Crystal	Space group	Case	Theory	Remark	Result	experiment
weberite-type Na2NiGaF7	-	substitutional Pb impurity at the Na site (PbNa) (site 1 of 2), 1 out of 8	DFT-r2SCAN	not the ground state	lattice parameter along the a axis 7.157 Å; lattice parameter b 10.29 Å; c lattice constant 7.541 Å; average bond length at the dopant site (8 nearest neighbors) 2.562 Å; change in average atomic volume 3.562 %	-
orthorhombic La2Zn4GaAl3	No. 21	substitutional Hf impurity at the La site (HfLa), 1 out of 6	DFT-r2SCAN	-	lattice parameter along the a axis 5.981 Å; lattice parameter b 6.018 Å; c lattice constant 10.66 Å; average bond length at the dopant site (16 nearest neighbors) 3.278 Å; change in average atomic volume -3.218 %	-
tetragonal IrPtSi	No. 129	-	DFT-r2SCAN	-	lattice parameter along the a axis 3.863 Å; c lattice constant 6.028 Å; density ρ 15.34 g/cm3; mean NN distance 2.310 Å; average nearest-neighbor distance around Ir (CN = 12) 2.721 Å	-
CsCl-type RhAl	-	substitutional Zn impurity at the Rh site (ZnRh), 1 out of 32	DFT-r2SCAN	-	lattice parameter along the a axis 2.980 Å; average bond length at the dopant site (8 nearest neighbors) 2.605 Å; change in average atomic volume 0.282 %	-
tetragonal CoNi8	No. 139	-	DFT-r2SCAN	-	lattice parameter along the a axis 7.373 Å; c lattice constant 3.491 Å	-
tetragonal NbV5W4	No. 123	-	DFT-r2SCAN	-	lattice parameter along the a axis 3.075 Å; c lattice constant 15.51 Å; density ρ 12.27 g/cm3; mean NN distance 2.655 Å; separation of the closest pair of atoms 2.635 Å	-
hexagonal LaPtSb	No. 186	-	DFT-PBEsol	-	lattice parameter along the a axis 4.557 Å; c lattice constant 8.167 Å	LaPtSb (P63mc): a = 4.56, c = 8.287 Å (film, 40 nm, X-ray diffraction)
monoclinic TaIrSi	No. 11	substitutional Ga impurity at the Si site (GaSi) (next to 5 Ir and 4 Ta), 1 out of 12	DFT-r2SCAN	-	lattice parameter along the a axis 6.396 Å; lattice parameter b 3.800 Å; c lattice constant 10.96 Å; average bond length at the dopant site (9 nearest neighbors) 2.592 Å; change in average atomic volume 0.443 %	-
Ni2Fe2Co3	Cm	-	DFT-PBEsol	-	lattice parameter along the a axis 4.265 Å; lattice parameter b 2.464 Å; c lattice constant 14.18 Å; density ρ 9.091 g/cm3; mean NN distance 2.452 Å; average nearest-neighbor distance around Co (CN = 12) 2.462 Å	-
orthorhombic CuNiIrS4	No. 74	substitutional Rh impurity at the Ir site (RhIr), 1 out of 4	DFT-r2SCAN	-	lattice parameter along the a axis 6.816 Å; lattice parameter b 6.932 Å; c lattice constant 9.656 Å; average bond length at the dopant site (6 nearest neighbors) 2.353 Å; change in average atomic volume -0.186 %	-
AuCu	R-3m	Ni substituting for Au, 1 in 16	DFT-r2SCAN	-	lattice parameter along the a axis 2.832 Å; c lattice constant 12.61 Å; average bond length at the dopant site (12 nearest neighbors) 2.669 Å; change in average atomic volume -1.558 %	-
alpha-cristobalite GeO2	No. 92	substitutional Te impurity at the Ge site (TeGe), 1 out of 8	DFT-r2SCAN	-	lattice parameter along the a axis 5.030 Å; c lattice constant 7.405 Å; average bond length at the dopant site (4 nearest neighbors) 1.963 Å; change in average atomic volume 5.222 %	-
RhIn5	Pmma	Ag substituting for In (site 1 of 4), 1 in 20	DFT-r2SCAN	-	lattice parameter along the a axis 9.055 Å; lattice parameter b 4.063 Å; c lattice constant 7.304 Å; average bond length at the dopant site (2 nearest neighbors) 2.806 Å; change in average atomic volume -1.271 %	-
orthorhombic Ti4Fe3Ni	No. 47	substitutional Ta impurity at the Ti site (TaTi) (next to 8 Fe), 1 out of 16	DFT-r2SCAN	-	lattice parameter along the a axis 2.951 Å; lattice parameter b 4.189 Å; c lattice constant 8.360 Å; average bond length at the dopant site (8 nearest neighbors) 2.563 Å; change in average atomic volume 0.667 %	-
tetragonal ordered Sn0.5Ge0.5	No. 115	-	DFT-r2SCAN	-	lattice parameter along the a axis 4.330 Å; c lattice constant 12.32 Å	-
hexagonal CsNiI3	No. 194	-	DFT-HSE06	not the ground state	lattice parameter along the a axis 8.202 Å; c lattice constant 6.842 Å; density ρ 4.769 g/cm3; mean NN distance 3.047 Å; separation of the closest pair of atoms 2.782 Å	a = 7.947, c = 6.657 Å (100 K, diffraction)
cubic Ti5Rh3	No. 229	-	DFT-r2SCAN	-	lattice parameter along the a axis 6.206 Å	-
tetragonal Rb2NaLiTe2	No. 115	-	DFT-HSE06	-	lattice parameter along the a axis 5.092 Å; c lattice constant 8.168 Å; density ρ 3.576 g/cm3; mean NN distance 3.273 Å; average nearest-neighbor distance around Rb (CN = 9) 3.764 Å	-
Ti2NbAl9	Immm	-	DFT-r2SCAN	-	lattice parameter along the a axis 3.821 Å; lattice parameter b 8.587 Å; c lattice constant 11.47 Å	-
tetragonal Ca4GeP	No. 123	substitutional Sc impurity at the Ca site (ScCa), 1 out of 16	DFT-r2SCAN	-	lattice parameter along the a axis 4.911 Å; c lattice constant 6.926 Å; average bond length at the dopant site (4 nearest neighbors) 2.861 Å; change in average atomic volume -2.079 %	-
orthorhombic Ba3Pb5	No. 63	-	DFT-r2SCAN	-	lattice parameter along the a axis 11.30 Å; lattice parameter b 9.241 Å; c lattice constant 11.45 Å	a = 11.154, b = 9.053, c = 11.38 Å (diffraction, on the paper's own axes)
TaNb3As2P2	Cm	-	DFT-r2SCAN	-	lattice parameter along the a axis 12.07 Å; lattice parameter b 3.391 Å; c lattice constant 6.796 Å; density ρ 8.346 g/cm3; mean NN distance 2.554 Å; lattice parameter β (conventional cell) 106.2 degrees	-
Co3GaAl3	R-3m	-	DFT-PBEsol	-	lattice parameter along the a axis 7.944 Å; c lattice constant 4.882 Å	-
orthorhombic Sc4InBiN2	No. 38	-	DFT-r2SCAN	-	lattice parameter along the a axis 14.51 Å; lattice parameter b 3.334 Å; c lattice constant 5.766 Å; density ρ 6.329 g/cm3; mean NN distance 2.462 Å; average nearest-neighbor distance around In (CN = 12) 3.233 Å	-